Simulation summary

* SBr₄ [Pmmn, #59]: r2SCAN+rVV10 magnetic moment 0.00 Bohr magnetons per atom
* ZnLi₂Br₄ [Pmn2₁, #31]: r2SCAN+rVV10 average volume per atom 26.6 Å3/atom; vs experiment: ZnLi2Br4 (Pnma): volume 24.79 Å³/atom (diffraction)
* NaLa2TaO6 [P21/c]: hybrid DFT (HSE06) calculated energy gap 5.70 eV
* Cd5Te4I2 [Cm]: optB86b-vdW magnetic moment 0.00 Bohr magnetons per atom